[HSE06@PBE] WMoS4 (P-6m2), (0001)-plane biaxial strain: +2.4%, cell clamped out of plane: calculated VBM–CBM gap = 1.12 eV [lab value: unstrained WMoS4 (alloy, P63/mmc): band gap = 1.4 eV (photoluminescence at ambient conditions)]
[DFT (LDA)] Ge3BrI5 (P3m1): calculated VBM–CBM gap = 1.49 eV
[HSE06@PBE] Na2SeO3 (P321), (0001)-plane biaxial strain: +2.25%, cell clamped out of plane: calculated VBM–CBM gap = 5.36 eV
[DFT-HSE06] SnSi4Ge5 (Cm), [001] axis strained by +2.4%, remaining dimensions unchanged: calculated VBM–CBM gap = 0.90 eV